Calculated properties

Within DFT (PBEsol), RuAl3 (P-3m1) is found to have a calculated energy gap of 0.00 eV.
Within AK13, HfTiO$_{6}$ (Pm) is found to have a calculated energy gap of 2.56 eV.
Within r2SCAN meta-GGA, SrCuAsF (P4/nmm) (under +1.12% shear between [100] and [001]) is found to have a calculated energy gap of 0.00 eV.
Y$_{3}$Ir$_{2}$CuAl$_{3}$ (P$\bar{6}$2m) was studied in HSE06 hybrid DFT, where its calculated energy gap equals 0.00 eV.
Experiment gives Cd0.4Zn0.6O (alloy, wurtzite, P63mc) an optical gap of 2.95 eV (direct, electrodeposited polycrystalline film, optical transmission). Within DD-RSH-CAM, Cd$_{2}$Zn$_{3}$O$_{5}$ (Cm) (+2.4% [100] uniaxial strain, lateral dimensions fixed) is found to have a calculated energy gap of 2.37 eV.
When CaTa2O6 (phase not stated) is measured, the band gap is 4.0 eV. CaTa$_{2}$O$_{6}$ (calcium metatantalate) (C2/m) was studied in r2SCAN+rVV10, where its calculated energy gap equals 4.75 eV.
Ga$_{3}$NP$_{2}$ (Imm2) (+0.8% equibiaxial strain in (001)) was studied in B1WC, where its calculated energy gap equals 1.22 eV.
Within r2SCAN meta-GGA, RuIn3 (P42/mnm) (+2.4% uniaxial strain along [110], other dimensions held) is found to have a calculated energy gap of 0.33 eV.
When unstrained BaNi2P2 (122 type, I4/mmm) is measured, the band gap is 0 eV (a metal, no gap). BaNi$_{2}$P$_{2}$ (I4/mmm) (+3.6% equibiaxial strain in (001)) was studied in vdW-DF, where its calculated energy gap equals 0.00 eV.
AlAsO$_{4}$ (aluminum arsenate) (F$\bar{4}$3m) was studied in OFR2, where its calculated energy gap equals 3.97 eV.
MgGa2HfO6 (R3) was studied in AK13, where its calculated energy gap equals 4.81 eV.
Pb$_{3}$HgSTe$_{3}$ (R3m) was studied in HSE06 hybrid DFT, where its calculated energy gap equals 0.49 eV.
Be$_{2}$Zn$_{2}$TeS$_{3}$ (Cm) was studied in optPBE-vdW, where its calculated energy gap equals 1.93 eV.
NaZr$_{2}$PTe$_{2}$ (R$\bar{3}$m) was studied in BEEF-vdW, where its calculated energy gap equals 0.00 eV.
Within HSE06+D3(BJ), HfPt$_{3}$S$_{8}$ (P$\bar{3}$m1) (+3% equibiaxial strain in (0001)) is found to have a calculated energy gap of 0.49 eV.
Within GW (G₀W₀@HSE06), Sb$_{2}$SnSe$_{5}$ (P1) (-1.6% equibiaxial strain in (001)) is found to have a calculated energy gap of 2.47 eV.
MnRuNiAl (F$\bar{4}$3m) (+1.5% [001] uniaxial strain) was studied in r2SCAN+rVV10, where its calculated energy gap equals 0.00 eV.
Within r2SCAN+SOC, GaBNAs (Pmc2$_{1}$) (remark: doubtful: the gap is so narrow that the bands may be crossed or inverted) is found to have a calculated energy gap of 0.09 eV.
Li$_{4}$RaSb$_{2}$ (R$\bar{3}$m) (+1% biaxial (0001) strain at constant perpendicular cell length) was studied in HSE06 hybrid DFT, where its calculated energy gap equals 1.08 eV.
NiZnGa (Amm2) was studied in HSE12s, where its calculated energy gap equals 0.00 eV.
KNa$_{2}$BiBr$_{6}$ (R3) (-0.8% equibiaxial strain in (0001)) was studied in r2SCAN meta-GGA, where its calculated energy gap equals 4.05 eV.
Experiment gives CdSiP2 (I-42d) a band gap of 2.2 eV (chalcopyrite, 0 K). Within DD-RSH-CAM, cadmium silicon phosphide chalcopyrite is found to have a calculated energy gap of 2.03 eV.
Experimentally, ZnO (P63mc) has a band gap of 3.2 eV (300 K). B1 zinc oxide was studied in GW (G₀W₀@HSE06), where its calculated energy gap equals 3.01 eV.
Measurements on Nb3Rh (Pm-3n) find a band gap of 0 eV (a metal, no gap). Within AM05+SOC, Nb3Rh (Fm-3m) is found to have a calculated energy gap of 0.00 eV.
Within HSE06 hybrid DFT, Mg$_{3}$Hf$_{2}$ZrIr$_{3}$Al$_{3}$ (Imm2) is found to have a calculated energy gap of 1.50 eV.
Within r2SCAN0, Sr$_{2}$LuBiO$_{6}$ (C2/m) is found to have a calculated energy gap of 4.63 eV.
Within r2SCAN+SOC, Pt$_{2}$Ge$_{2}$TeS (P2$_{1}$) (10 GPa) is found to have a calculated energy gap of 0.53 eV.
Within HSE06 hybrid DFT, Fe$_{2}$Ni (Fd$\bar{3}$m) is found to have a calculated energy gap of 0.00 eV.
In the lab, unstrained V2O5 (orthorhombic, Pmmn) shows an optical gap of 2.2 eV (single crystal, optical absorption edge). orthorhombic vanadium pentoxide (Pmmn) (+3% biaxial (100) strain at constant perpendicular cell length) was studied in HSE06 hybrid DFT, where its calculated energy gap equals 3.48 eV.
Within HSE06 hybrid DFT, Li$_{3}$Tl (Fm$\bar{3}$m) (+1% equibiaxial strain in (111)) is found to have a calculated energy gap of 0.00 eV.
Ta$_{2}$Ru$_{3}$VN$_{6}$ (P$\bar{6}$m2) was studied in DFT (PBEsol), where its calculated energy gap equals 0.00 eV.
SiNH$_{6}$F (R3m) was studied in HSE06+D3, where its calculated energy gap equals 6.64 eV.